Simulation summary

formula; space group; theory; average volume per atom [Å3/atom]; observed
BaLaMgRuO6; R3, No. 146; r2SCAN meta-GGA; 12.7; -
defect chalcopyrite CdGa2Te4; I-4, No. 82; HSE06 hybrid DFT; 32.9; volume 31.32 Å³/atom (diffraction)
Y5Te8; C2/m, No. 12; r2SCAN+rVV10; 35.7; -
RbLiTiF6; P2_1/c, No. 14; r2SCAN meta-GGA; 14.1; -
GdZnSi; P-6m2, No. 187; r2SCAN meta-GGA; 20.1; -
Ba4Nb3O12; P6_3mc, No. 186; r2SCAN meta-GGA; 14.9; -
Nb5In; Cmmm, No. 65; r2SCAN meta-GGA; 18.5; -
PrNiSb; P6_3/mmc, No. 194; r2SCAN meta-GGA; 23.1; -
Y2Hf2N3; R-3m, No. 166; r2SCAN meta-GGA; 15.0; -
ScMo2O6; P21/c; r2SCAN meta-GGA; 11.3; -
CuCdAuSiTe4; I-4, No. 82; HSE06+D3; 28.0; -
ThSbSe; P4/nmm, No. 129; rev-vdW-DF2; 26.6; -
SbO(AsO4); P2_12_12_1, No. 19; r2SCAN meta-GGA; 14.2; volume 14.04 Å³/atom (diffraction)
BaYInO4; Pca21; HSE06 hybrid DFT; 15.6; -
LiMn2(PO4)(P2O7); C2, No. 5; r2SCAN meta-GGA; 11.7; -
RuB4; Pmmn, No. 59; r2SCAN meta-GGA; 8.1; -